DFT results

Task: estimate the DFT (PBEsol) result for TiCo2NiSi5 in P3m1.
Answer: spectral reflectance at 589 nm 48.47 %, RI at 589 nm 4.226, extinction coefficient at 589 nm 2.343, RI at 193 nm 1.665 and extinction coefficient at 193 nm 2.748

Task: estimate the TM result for PbRh<sub>2</sub>Cr in I4/mmm, #139 ((001) plane strained biaxially by -1%).
Answer: spectral reflectance at 589 nm 64.36 %, RI at 589 nm 3.841, extinction coefficient at 589 nm 4.435, RI at 193 nm 1.656 and extinction coefficient at 193 nm 1.972

Q: What does DFT (PBEsol) give for CdHg<sub>3</sub>S<sub>2</sub>Se<sub>2</sub> in Cmm2, #35 (in the unit cell of Hg<sub>3</sub>ZnS<sub>2</sub>Se<sub>2</sub>)?
A: The spectral reflectance at 589 nm is 30.65 %, the RI at 589 nm is 3.246, the extinction coefficient at 589 nm is 0.833, the RI at 193 nm is 2.183 and the extinction coefficient at 193 nm is 1.612.

Task: estimate the r2SCAN meta-GGA result for TaNi6Cd in P4/mmm (-3% biaxial strain in the (001) plane, other dimensions held).
Answer: spectral reflectance at 589 nm 68.75 %, RI at 589 nm 2.774, extinction coefficient at 589 nm 4.611, RI at 193 nm 1.269 and extinction coefficient at 193 nm 2.057

Q: What does DFT (PBEsol) give for V3Nb3Ge2Si in P-62m?
A: The spectral reflectance at 589 nm is 54.36 %, the RI at 589 nm is 3.445, the extinction coefficient at 589 nm is 3.230, the RI at 193 nm is 1.767 and the extinction coefficient at 193 nm is 2.214.

Task: estimate the r2SCAN meta-GGA result for Pt<sub>12</sub>Rh<sub>2</sub>Ir in I4/m, #87 (at 20 GPa).
Answer: spectral reflectance at 589 nm 78.74 %, extinction coefficient at 589 nm 5.471, RI at 193 nm 0.949 and extinction coefficient at 193 nm 1.566

Q: What does r2SCAN meta-GGA give for Cu<sub>3</sub>W in I4/mmm, #139?
A: The spectral reflectance at 589 nm is 53.12 %, the RI at 589 nm is 3.088, the extinction coefficient at 589 nm is 3.104, the RI at 193 nm is 1.641 and the extinction coefficient at 193 nm is 1.554.

Experimentally, Ga2O3 (R-3c) has a refractive index of 2.01 (film, 269 nm, at 633 nm, spectroscopic ellipsometry).
Task: estimate the HSE06+BSE result for α-gallium oxide in R-3c, #167 ([11-20]–[1-100] shear strain: +2.25%).
Answer: spectral reflectance at 589 nm 12.54 % and RI at 589 nm 2.096

Q: What does r2SCAN meta-GGA give for TiZr<sub>2</sub>NbN<sub>2</sub> in Amm2, #38?
A: The spectral reflectance at 589 nm is 49.71 %, the RI at 589 nm is 3.263, the extinction coefficient at 589 nm is 2.790, the RI at 193 nm is 1.843 and the extinction coefficient at 193 nm is 2.234.

Task: estimate the mBEEF result for molybdenum iron boride in P4/mbm, #127 ((110) plane strained biaxially by +2.4%).
Answer: spectral reflectance at 589 nm 57.01 %, RI at 589 nm 3.475, extinction coefficient at 589 nm 3.508, RI at 193 nm 1.770 and extinction coefficient at 193 nm 2.561

Task: estimate the DFT (PBEsol) result for CoPdAs in P4/nmm.
Answer: spectral reflectance at 589 nm 51.15 %, extinction coefficient at 589 nm 2.926, RI at 193 nm 1.979 and extinction coefficient at 193 nm 1.970

Task: estimate the r2SCAN meta-GGA result for Sc<sub>2</sub>Ge<sub>2</sub>O<sub>5</sub> in P-3m1, #164.
Answer: spectral reflectance at 589 nm 22.19 %, RI at 589 nm 2.726, extinction coefficient at 589 nm 0.363, RI at 193 nm 1.856 and extinction coefficient at 193 nm 1.690

Task: estimate the DFT (PBEsol) result for In<sub>6</sub>PSb<sub>5</sub> in Pmmm, #47 (remark: doubtful).
Answer: spectral reflectance at 589 nm 74.16 %, RI at 589 nm 3.032, extinction coefficient at 589 nm 5.540 and extinction coefficient at 193 nm 2.076

Task: estimate the DFT-LDA result for BaAu2Al2 in C2/m (at 0.5 GPa).
Answer: spectral reflectance at 589 nm 69.32 %, RI at 589 nm 1.376, extinction coefficient at 589 nm 3.506, RI at 193 nm 0.934 and extinction coefficient at 193 nm 1.647

Task: estimate the r2SCAN meta-GGA result for MgNi<sub>5</sub>As in P4/mmm, #123.
Answer: spectral reflectance at 589 nm 64.42 %, RI at 589 nm 2.304, extinction coefficient at 589 nm 3.871, RI at 193 nm 1.358 and extinction coefficient at 193 nm 1.824

Task: estimate the DFT (PBEsol) result for BaZn2As2 in P-3m1 (+2% biaxial strain in the (0001) plane, other dimensions held).
Answer: spectral reflectance at 589 nm 41.24 %, RI at 589 nm 3.774, extinction coefficient at 589 nm 1.703, RI at 193 nm 0.950 and extinction coefficient at 193 nm 2.146